Simulation summary

gallium(III) sulfide (Imm2, #44) was studied in r2SCAN, where its atomic volume equals 21.9 Å^3/atom. Experimentally, Ga2S3 (Cc) has a volume of 21.34 Å³/atom (294 K, diffraction).
ordered SnSi0.5Ge0.5Se3 (R3, #146) was studied in LDA, where its atomic volume equals 23.6 Å^3/atom.
Within LDA, O1 Sc3 Sn1 (Pm-3m, #221) is found to have an atomic volume of 16.5 Å^3/atom.
Br4 I2 Ir1 Li1 Rb2 (C2/m, #12) was studied in vdW-DF2, where its atomic volume equals 35.4 Å^3/atom.
Bi3 Cs4 N4 Sb1 (Cm, #8) was studied in PBEsol (remark: doubtful: the cell isn't fully relaxed), where its atomic volume equals 36.1 Å^3/atom.
C1 S14 (R-3m, #166) (at 6 GPa) was studied in r2SCAN+D3(BJ), where its atomic volume equals 20.0 Å^3/atom. Measurements on C1 S14 (R-3m) at ambient pressure find a volume of 25.30 Å³/atom (diffraction).
Within r2SCAN, Sc2SbTe (P4/mmm) is found to have an atomic volume of 25.4 Å^3/atom.
Within PBEsol, Br1 Cl1 I1 Li3 (Cc, #9) is found to have an atomic volume of 25.1 Å^3/atom.
Within MACE-MPA-0 (machine-learned potential), Ca1 Mg1 Se2 (C2/m, #12) is found to have an atomic volume of 28.5 Å^3/atom.
Within r2SCAN+rVV10, HgGeS (P3m1) is found to have an atomic volume of 25.0 Å^3/atom.
Ge7 S5 Se2 (R-3m, #166) was studied in B3LYP+SOC, where its atomic volume equals 22.0 Å^3/atom.
Within HSE06, Mo1 Nb1 Pd1 (P4/nmm, #129) (under biaxial strain of +2% in the (001) plane) is found to have an atomic volume of 16.3 Å^3/atom.
InZn (I41/amd) was studied in SOGGA, where its atomic volume equals 19.4 Å^3/atom.
Within HSEsol, ordered GeS0.8Te0.2 (C2/m, #12) is found to have an atomic volume of 20.5 Å^3/atom.
Within BEEF-vdW, Ni1 V5 (P2/m, #10) (under biaxial strain of +1.5% in the (001) plane) is found to have an atomic volume of 13.2 Å^3/atom.
Within mBEEF, Ag1 Ca1 Ga1 La1 (F-43m, #216) is found to have an atomic volume of 26.2 Å^3/atom.